Calculated properties

Formula	Symmetry	Case	Functional	Remark	Result	measured
MnCoAl₂ (101) surface	I4/mmm	-	r2SCAN	-	E_surf 1.86 J m⁻²	-
RuPt₃	P4/nmm	-	r2SCAN	-	total magnetic moment per atom 0.00 μB/atom	-
Zr₃NbC₄	R3̄m	isolated Pd impurity	r2SCAN	-	Pd solution energy E_sol 2.43 eV; solution energy of Pd at the solubility limit 2.92 eV; Pd impurity relaxation volume Ω_rel 14.5 Å³	-
ordered Hg₀.₂₅Zn₀.₇₅S	P4̄3m	-	the study of doping limits (r²SCAN+rVV10, against HSE06's band edges)	-	n-type doping limit below the conduction band minimum 0.30 eV; Fermi-level limit for hole doping, measured upward from the top of the valence band -0.15 eV; min(n-type doping limit below CBM, p-type doping limit above VBM) -0.15 eV	-
MgRhO₃	P2₁/m	-	r2SCAN	-	cell volume per atom 10.7 Å³ per atom	-
CaPd₂Cu₃ (112̄1) surface	P6/mmm	-	r2SCAN	on (11−21), C next to Pd, H to Cu and Pd	r2SCAN activation energy for dissociation of adsorbed CH₄ 1.17 eV; CH₄ dissociation barrier starting from the gas-phase molecule at the r2SCAN level 0.959 eV; r2SCAN energy of CH₄ fragments coadsorbed on neighboring sites 0.56 eV; CH₄ dissociation TS energy (r2SCAN) 0.96 eV	-
GdSbO₄	C2/c	-	r2SCAN	-	bulk modulus B 154 GPa	-
CaNiGe2O6	C2/c	-	r²SCAN+U, with faces that a learned potential relaxed and DFT didn't	-	E_form of a 5 nm particle from MLFF-relaxed slabs not re-relaxed in DFT -2.046 eV per atom	-
Ni₂Ga₃ (011̄1) surface	P3̄m1	non-spin-polarized	r2SCAN	-	E_vac − EF 4.49 eV	-
GdNi₂Zn₃ (112̄0) surface	P6/mmm	-	r2SCAN	-	E_surf 1.47 J m⁻²	-
L12 NiPt3	Pm-3m	-	r2SCAN	-	total magnetic moment per atom 0.00 μB/atom	-
HoGaGe	P63/mmc	(20-23) surface	r2SCAN	perhaps lowered by a distortion	E_surf 0.76 J m⁻²	-
Ni₂Te (103) surface	P4/nmm	non-spin-polarized	r²SCAN+rVV10	perhaps lowered by a distortion	E_surf 0.65 J m⁻²	-
Y₂ZrN₃	P3̄m1	face: (0 0 1)	PBEsol	-	⟨γ⟩_Wulff 1.28 J m⁻²; fraction of the Wulff shape covered by the predominant {hkl} family 100 %; equilibrium crystal shape (ECS) flatness 1; elongation of the Wulff shape 1.01; sphericity of the Wulff shape 0.81; energy of formation for a particle 5 nanometres in size -1.744 eV per atom	-
FeB-type TiSi	Pnma	(211) surface	PBEsol	-	E_surf 2.02 J m⁻²	-
Ca₈TiGe₇O₂₄	P1̄	non-spin-polarized	r²SCANh	-	calculated Eg 4.42 eV	-
Ca₄GeSiO₈	F4̄3m	-	HSE06	-	total magnetic moment per atom 0.00 μB/atom	-
W₃₁Ag	Fm3̄m	-	r2SCAN	-	modulus of rigidity 152 GPa; E-modulus 393 GPa	-
InWO₄ (010) surface	P2/c	-	r2SCAN	-	E_surf 0.34 J m⁻²	-
Y₅Ge₃C	P6₃/mcm	-	r²SCAN+rVV10	-	cell volume per atom 22.3 Å³ per atom	-
KTl₂CuO₂	Pnnm	-	r²SCAN+rVV10	-	total magnetic moment per atom 0.00 μB/atom	-
Hf₃Zr₂Ge₃ (101̄0) surface	P6₃/mcm	-	r2SCAN	-	E_surf 1.83 J m⁻²	-
LaSbO₄	P2₁/c	-	G0W0 with spin-orbit coupling	-	calculated Eg 4.62 eV	-
Ag₃BiSe₄ (103) surface	I4̄2m	-	r²SCAN+rVV10	perhaps lowered by a distortion	E_surf 0.33 J m⁻²	-
La₃₅LuMo₆O₇₂	P1	-	r2SCAN	-	cell volume per atom 15.9 Å³ per atom	-
Mg2Pt5Si3	Cmc21	-	r²SCAN+rVV10	-	calculated density 12.19 g/cm³; energy above the convex hull of competing phases 55 meV/atom; atomisation energy per atom 5.62 eV per atom; DOS(EF) 0.25 per eV per atom	-
CsAgZrTe₃	Cmcm	-	the study of doping limits (r²SCAN+rVV10, against HSE06's band edges)	-	Fermi-level limit for hole doping, measured upward from the top of the valence band -0.31 eV	-
Ag2MgGeS4	I-4	(110) surface	r2SCAN	on (110), next to Ag, Mg and S	r2SCAN activation energy for dissociation of adsorbed H₂ 0.77 eV; H₂ dissociation barrier starting from the gas-phase molecule at the r2SCAN level 0.544 eV; H₂ dissociation TS energy (r2SCAN) 0.54 eV	-
CuGaO₂	Pna2₁	-	HSE06	-	calculated Eg 1.55 eV	optical gap 1.47 eV (at an unstated temperature, by diffuse reflectance, on a powder)
LiPbInO₄ (121) surface	Imma	-	r²SCAN+rVV10	may be polar	E_surf 1.25 J m⁻²	-
Mn5Si3-type Ti₅Si₃	-	pH: 7	a Pourbaix diagram (r²SCAN+rVV10, with tabulated energies of ions and oxides)	-	Gibbs free energy relative to the stable Pourbaix phases at 1.23 V and pH 7 8.32 eV per atom; proportion of atoms other than O and H forming aqueous or gaseous species at 1.23 V and pH 7 38 %; V(O-containing solid products)/V(parent) at pH 7, E = 1.23 V 1.3	-
Hf5IrSb2	I4/mcm	-	r2SCAN	-	total magnetic moment per atom 0.00 μB/atom	-